First-principles data

- Ta3NbO10 (space group P4mm): PBE volume 19 Å³ per atom
- Cr2Nb3N5 (space group P-6m2): PET-OMat-S (machine-learned potential) volume 10 Å³ per atom
- hexagonal Pd$_{2}$Si, uniaxially strained by +1.2% along [1$\bar{1}$00]: PET-MAD-S 1.6 (machine-learned potential) volume 14 Å³ per atom [observed: unstrained Pd2Si (P-62m): volume = 13.94 Å³/atom (diffraction)]
- cuprite Cu$_{2}$O, uniaxially strained by -3% along [111]: PBEsol volume 13 Å³ per atom [observed: unstrained Cu2O (Pn-3m): volume = 12.96 Å³/atom (diffraction)]